Calculated properties

| Formula | Space group | Case | Functional | Remark | Result | measured |
|---|---|---|---|---|---|---|
| tetragonal LiLaVO4 | #129 | magnetic ordering: ferromagnetic | PBEsol+U | doubtful: it relaxed to a cell whose proportions differ from the given one's by over 8% | maximum site-projected spin moment 0.713 Bohr magnetons | - |
| CoPd5Br2 | - | atomically thin sheet, cell parameters taken from CoPd5I2 | PBEsol | - | nearest-neighbor distance averaged over all atoms 2.638 angstrom; height difference Δz between the highest and lowest atoms 7.009 angstrom; average Br-site bond length (4 nearest neighbors) 2.632 angstrom | - |
| monoclinic Hg2P3 | #12 | - | PBE | - | mean density of states in a window of roughly ±0.2 eV centred on E_F 0.159 states/eV per atom | - |
| KSrCO3F | P-6m2 | +2% biaxial strain in the (11-20) plane | PET-MAD-S 1.6 (machine-learned potential) | - | energy relative to the unstrained structure 3.864 meV atom⁻¹; mean in-plane stress σ_∥ (positive = tensile) 1.854 GPa | - |
| Zn2Sc2S5 | P-3m1 | - | PBE+D3(BJ) | - | hole effective mass (harmonic mean over directions) 1.037 m_0; G_VRH 31.29 GPa; Young's modulus (Voigt–Reuss–Hill average) 79.15 GPa; elastic stiffness c11 135.3 GPa; elastic stiffness c12 41.14 GPa | - |
| monoclinic ordered Sn0.5Si0.5O2 | #5 | +1.5% axial strain along [010] at fixed cross-section | PBEsol | - | nearest-neighbor distance averaged over all atoms 1.701 angstrom; minimum first-shell distance around Sn 1.919 angstrom; distance from tin to the furthest atom in its first coordination sphere 1.944 angstrom | - |
| trigonal ScBP2 | #164 | - | r²SCAN+rVV10 | - | ΔE_f -0.50 eV atom⁻¹ | - |
| orthorhombic germanium(IV) selenide (GeSe2) | #72 | cell parameters taken from SiSe2 | LDA | - | theoretical smallest valence-to-conduction band gap at the same k-point 0.761 eV | unstrained GeSe2 (P21/c): band gap = 2.5 eV (crystalline) |
| SnGeSi6 | Cm | +0.8% biaxial strain in the (010) plane | PBE | - | lattice constant a 13.36 angstrom; unit-cell parameter b 3.982 angstrom; c-axis lattice parameter 6.979 angstrom; D_calc 3.268 g cm⁻³; nearest-neighbor distance averaged over all atoms 2.414 angstrom; minimum first-shell distance around Ge 2.403 angstrom | - |
| tetragonal YBi2Pb | #123 | - | BLYP | doubtful: it relaxed to a cell whose proportions differ from the given one's by over 8% | ΔE_f -0.27 eV atom⁻¹ | - |
| ZnGeAs2 | R3m | - | SevenNet-l3i5 (machine-learned potential) | - | atomic volume 23.8 Å³ per atom | ZnGeAs2 (I-42d): volume = 22.40 Å³/atom (diffraction) |
| monoclinic LiCo2O3 | #15 | - | PBEsol | doubtful | maximum site-projected spin moment 2.417 Bohr magnetons | - |
| SnBiAuTe4 | - | sheet | PW91 | doubtful | work function 4.77 eV | - |
| cubic trilithium bismuthide (Li3Bi) | #225 | under an applied pressure of 2 GPa | WC | - | hole effective mass (harmonic mean over directions) 0.214 m_0 | - |
| Ti2V2Si3Ge | Pm | - | r2SCAN | - | atomic volume 14.2 Å³ per atom | - |
| Ba3RhNbO7 | I4mm | +2.4% biaxial strain in the (100) plane, other dimensions held | WC | doubtful | mean density of states in a window of roughly ±0.4 eV centred on E_F 0.235 states/eV per atom | - |